* TiN (Fm-3m), at the lattice parameters of InN: PET-OMat-S (machine-learned potential) second-order elastic constant C11 28.80 GPa, second-order elastic constant C12 47.73 GPa, second-order elastic constant C44 109.5 GPa
* Ca3VO4 (Pm-3m): DFT (PBEsol) hole eff. mass (directional harmonic avg.) 3.334 m_e, shear modulus (VRH average) 88.48 GPa, Young's modulus E in the Hill approximation 216.5 GPa, highest Γ-point phonon frequency of the simulation cell 503.2 cm⁻¹, maximum site-projected spin moment 2.174 μ_B, polycrystalline Poisson's ratio ν (Hill average) 0.223
* zinc-blende GaSb (F-43m): DFT (PBEsol) Vickers hardness predicted by an empirical model 4.564 GPa, polycrystalline P-wave velocity 4.066 km/s, aggregate shear-wave velocity VS 2.366 km/s, elastic Debye temperature θD 253.1 K [expt.: Knoop hardness 4.48 GPa (sphalerite, varies by 0.27 GPa with indenter orientation), longitudinal speed of sound 4.3 km/s, transverse speed of sound 2.52 km/s, Debye temperature 267 K (sphalerite, 298 K)]
* CoAl7 (Pmmm), +0.5% biaxial strain parallel to (001): DFT-LDA atomic volume 14 Å3/atom
* CrMoC (I-4m2): r2SCAN+rVV10 near-Fermi-level density of states (DOS, window half-width ≈ 0.2 eV) 0.624 states/eV per atom
* NiO (R-3m): r2SCAN meta-GGA net spin moment 0.0 μB/atom
* ordered Cs0.5Rb0.5Cl0.75Br0.25 (P4mm), +1.6% biaxial strain parallel to (100): PBE+D4 E_strain 1.643 meV per atom, mean in-plane stress σ∥ (positive = tensile) 0.443 GPa
* ordered Sn0.5Ge0.5Se0.5Te0.5 (R3m), [0001] axis strained uniaxially by +1%: HSE06@PBE calculated electronic band gap 0.7 eV
* Hf4RuN5 (I4/mmm): PET-MAD-S 1.6 (machine-learned potential) lowest zone-center optical phonon frequency (negative if imaginary) -180.2 cm⁻¹
* AlTaO4 (P-4m2), P = 4 GPa: DFT (PBEsol) cell length a 3.371 angstrom, c 5.056 angstrom, crystallographic density Dx 7.860 g/cm^3, avg. NN distance rNN 1.905 angstrom, average distance from the Al site to its 4 nearest neighbors 1.903 angstrom [expt.: AlTaO4 (alumotantite, Pbcn) at ambient pressure: density 7.47 g/cm³]
* BaSrPb2O6 (Pmma), Pmma order with 33% unlike pairs: PBEsol+D3(BJ) (remark: doubtful: it includes the strain energy of another functional's geometry) formation energy per atom -1.9 eV atom⁻¹
* S (P3_221): DFT (PBEsol) (remark: doubtful) polycrystalline Poisson's ratio ν (Hill average) 0.277, polycrystalline P-wave velocity 3.569 km/s, aggregate shear-wave velocity VS 1.981 km/s, elastic Debye temperature θD 225.7 K [expt.: S (Fddd): Debye temperature 180 K (calorimetric, from specific heat between half and 1.5 times theta); S (amorphous, glassy): Poisson's ratio 0.379 (273 K)]
* MnFePd6 (P4/mmm): r2SCAN meta-GGA near-Fermi-level density of states (DOS, window half-width ≈ 0.2 eV) 0.613 states/eV per atom, spin polarization around the Fermi energy -39.37 %, maximum site-projected spin moment 4.132 μ_B
* MgAg (R-3m): DFT (PBEsol) (remark: doubtful) ΔE relative to P3m1 -53.52 meV per atom
* antifluorite K2O: DFT (PBEsol) calculated electronic band gap 1.8 eV
* TcO2 (P21/c): DFT (PBEsol) formation energy per atom -1.6 eV atom⁻¹ [expt.: formation enthalpy -457.9 kJ/mol, or -1.582 eV/atom (solution calorimetry)]
* TiMo2SnSe8 (C2/m), -1% uniaxial strain along [001]: DFT (PBEsol) maximum first-shell bond length around tin 2.745 angstrom, ⟨ε⊥⟩ 0.218 %
* ScGaAl2O6 (P-3m1), on the lattice of ScInAl2O6: HSE06 hybrid DFT calculated smallest direct gap 4.224 eV
* ordered Ga0.5In0.5P0.25Sb0.75 (R3m): MACE-MPA-0 (machine-learned potential) shear modulus (VRH average) 20.97 GPa, Young's modulus E in the Hill approximation 54.63 GPa, second-order elastic constant C11 80.26 GPa, second-order elastic constant C12 34.03 GPa, second-order elastic constant C13 25.05 GPa, second-order elastic constant C33 86.59 GPa
* TiGaCl6 (R3): DFT-LDA (remark: doubtful: the gap is so narrow that the bands may be inverted) hole eff. mass (directional harmonic avg.) 2.264 m_e
* W3ReS2Se6 (P3m1): GFN1-xTB (tight binding) (remark: doubtful: it relaxed to a cell whose proportions differ from the given one's by over 8%) atomic volume 18 Å3/atom
* BiSbS3, sheet, +0.8% equibiaxial in-plane strain: DFT (PBEsol) (remark: doubtful) IP 6.1 eV
* Ba5P4 (Pnma), [001] axis strained uniaxially by +0.8%: DFT (PBEsol) atomic volume 32 Å3/atom [expt.: unstrained Ba5P4 (Pnma): volume 32.10 Å³/atom (diffraction)]
* YGa2 (P6/mmm), [0001] axis strained uniaxially by -1.5%: DFT (PBEsol) (remark: doubtful: two programs disagree under PBEsol) lowest zone-center optical phonon frequency (negative if imaginary) 43.97 cm⁻¹
* ordered InTe0.5Se0.5 (P4/mmm): r2SCAN meta-GGA atomic volume 26 Å3/atom
* TiSSe (P3m1): optB88-vdW atomic volume 21 Å3/atom
* orthorhombic FeSe (Cmme), +1.5% biaxial strain parallel to (001), zero out-of-plane strain: r2SCAN+rVV10 net spin moment 0.0 μB/atom
* ordered Rb0.5K0.5LaS2 (C2/m): PET-OMat-S+D3(BJ) (machine-learned potential) (remark: without LO-TO splitting) ω_max(Γ) 253 cm⁻¹
* CoAuNi2Si4 (Pm): DFT-LDA near-Fermi-level density of states (DOS, window half-width ≈ 0.2 eV) 0.295 states/eV per atom
* B2 CuPd (Pm-3m), +2% biaxial strain parallel to (001): AM05 mean carrier speed at the Fermi energy 3.804 10⁵ m/s, E_strain 3.970 meV per atom, mean in-plane stress σ∥ (positive = tensile) 2.069 GPa
* Pt2PdCoSi4 (Pm): revTPSS (remark: doubtful: it includes the strain energy of another functional's geometry) formation energy per atom -0.7 eV atom⁻¹
* ordered ZrS1.5Se0.5 (P3m1): MACE-MPA-0+D3(BJ) (machine-learned potential) atomic volume 23 Å3/atom